| Compound | Symmetry | Case | Method | Remark | Result | measured |
|---|---|---|---|---|---|---|
| HfMo2N3 | C2/m, monoclinic | +1.6% equibiaxial strain in (010) | DFT-PBEsol | - | unit cell dimension a 12.69 Å; unit-cell parameter b 2.884 Å; lattice parameter c 7.684 Å; density ρ 10.78 g cm⁻³; average distance from each atom to its closest neighbor 2.191 Å; minimum distance from Mo to its nearest neighbors 2.174 Å | - |
| RuNi3Si4 | Pm, monoclinic | +0.5% equibiaxial strain in (001) | DFT-PBE | - | volume per atom 12.7 Å³/atom | - |
| GeSSe | P3m1 | - | PBE+D3(BJ) | - | lowest optical-branch frequency at the BZ center (negative for an imaginary mode) 146.4 cm⁻¹ | - |
| K2Be2AsSb | P-6m2, hexagonal | - | SCAN | - | directional harmonic mean hole mass ⟨1/mh*⟩⁻¹ 0.313 m0 | - |
| W3MoS7Te | - | atomically thin sheet, under an in-plane biaxial strain of +1.2% | DFT-PBE | doubtful | VBM depth below vacuum 5.20 eV | - |
| Rb4PCl | P-6m2, hexagonal | under an applied pressure of 1 GPa | DFT-PBEsol | - | unit cell dimension a 5.600 Å; lattice parameter c 7.194 Å; density ρ 3.471 g cm⁻³; average distance from each atom to its closest neighbor 3.281 Å; minimum distance from P to its nearest neighbors 3.233 Å; longest P bond length in the first coordination shell 3.648 Å | - |
| WSb | P-6m2, hexagonal | under an applied pressure of 10 GPa | DFT-PBEsol | - | DOS near EF (about ±0.2 eV) 0.856 states/eV per atom; average Fermi velocity 5.346 10⁵ m/s | - |
| 21R-SiC | - | - | DFT (LDA) | - | volume per atom 10.3 Å³/atom | SiC (P3m1): volume 10.33 Å³/atom (diffraction) |